- LiSiB (#186): HSE calculated Eg 1.3 eV
- YScB2O6 (#148): AFQMC on the volume (with the RPA's size correction) bulk modulus from auxiliary-field quantum Monte Carlo 158.1 GPa, equilibrium volume V0 from auxiliary-field QMC 10.84 Å³/atom, auxiliary-field quantum Monte Carlo correction to the volume -0.6 %
- CeLi2N2 (#164): r2SCANh formation enthalpy -1.1 eV atom⁻¹
- AgPt2Mg4 (#139): r²SCAN crystal density 8.34 g cm⁻³, E_compound − E_competing phases 52 meV per atom, E_coh 3.61 eV atom⁻¹, DOS at the Fermi level 0.33 per eV per atom
- In3AgAs2Te2 (#115): r2SCAN+rVV10 crystal density 5.80 g cm⁻³, E_compound − E_competing phases 10 meV per atom, E_coh 3.11 eV atom⁻¹
- LiCo2Ni5 (Fmm2): r²SCAN shear modulus G 81 GPa, modulus of elasticity 211 GPa
- HfNi5 (F-43m), (100) surface: r²SCAN E_vac − EF 4.7 eV
- Ti5MgN6 (#12): PBEsol+DMFT at 600 K, paramagnetic DMFT mass renormalization 1.18, Sommerfeld parameter γ per f.u. in dynamical mean-field theory (DMFT) 12.2 mJ/(mol K²), instantaneous on-site magnetic moment m_inst (DMFT) 1.41 Bohr magnetons, long-time local moment from DMFT 0.10 Bohr magnetons, band gap of the paramagnetic state from DMFT 0.0 eV
- SrSi2B2O8 (#62): r²SCAN volume per atom 11 Å³/atom [expt.: volume = 11.08 Å³/atom (diffraction)]
- NiY3 (#62): r2SCAN+DMFT at 600 K with a fixed double counting, paramagnetic band gap of the paramagnetic state from DMFT 0.0 eV, DMFT mass renormalization 1.02, Sommerfeld parameter γ per f.u. in dynamical mean-field theory (DMFT) 8.6 mJ/(mol K²), largest equal-time local moment along one axis in DMFT 0.99 Bohr magnetons, largest long-lived local moment of the paramagnet along a single axis from dynamical mean-field theory 0.00 Bohr magnetons [expt.: band gap = 0 eV (metallic, no gap)]
- HfMoO4 (Cmmm): r2SCAN0 volume per atom 12 Å³/atom
- YBaSb (#139), spin-restricted: r²SCAN shear modulus G 16.2 GPa, modulus of elasticity 42.1 GPa
- C11H15BF2 (#2), (100) face: r2SCAN+rVV10 surface energy 0.1 J m⁻²
- AlCo2Fe2 (#166), (11-20) face: r²SCAN E_vac − EF 4.8 eV
- VCsOF3 (#55): r²SCAN shear modulus G 18 GPa, modulus of elasticity 46 GPa
- LaPd5Sb (P4/mmm): r2SCAN+rVV10 volume per atom 19 Å³/atom
- Na2Sc2Sb2O (I4/mmm): HSE (remark: without spin-orbit coupling) calculated Eg 0.1 eV
- PtLi8O6 (#148): r²SCAN volume per atom 8 Å³/atom
- D03 GaFe3: PBEsol+DMFT at 600 K with a fixed double counting, paramagnetic band gap of the paramagnetic state from DMFT 0.0 eV, largest equal-time local moment along one axis in DMFT 2.63 Bohr magnetons, largest long-lived local moment of the paramagnet along a single axis from dynamical mean-field theory 2.35 Bohr magnetons
- Ga2Ru2CaB (#123): r²SCAN net magnetic moment μ 0.0 μB per atom
- Ca2SeBr2 (#164): r²SCAN crystal density 3.44 g cm⁻³, E_compound − E_competing phases 1 meV per atom, E_coh 4.19 eV atom⁻¹
- strontium aluminate (SrAl2O4) (#5): r²SCAN formation enthalpy -3.3 eV atom⁻¹ [expt.: SrAl2O4 (SOL-A): formation enthalpy = -559.4 kcal/mol, or -3.465 eV/atom (298 K)]
- AlGaMgS4 (#82): r2SCAN+rVV10 shear modulus G 24 GPa, modulus of elasticity 62 GPa
- RaBrCl (#62): r2SCAN+rVV10 crystal density 5.50 g cm⁻³, E_compound − E_competing phases 82 meV per atom, E_coh 4.18 eV atom⁻¹